Ba2Zn2ClF7 (P21/m): calculated and measured properties

Volume. Calculations give 15.81 Å³/atom with r2SCAN and 16.12 Å³/atom with HSE06. Measurements give 15.92 Å³/atom (diffraction).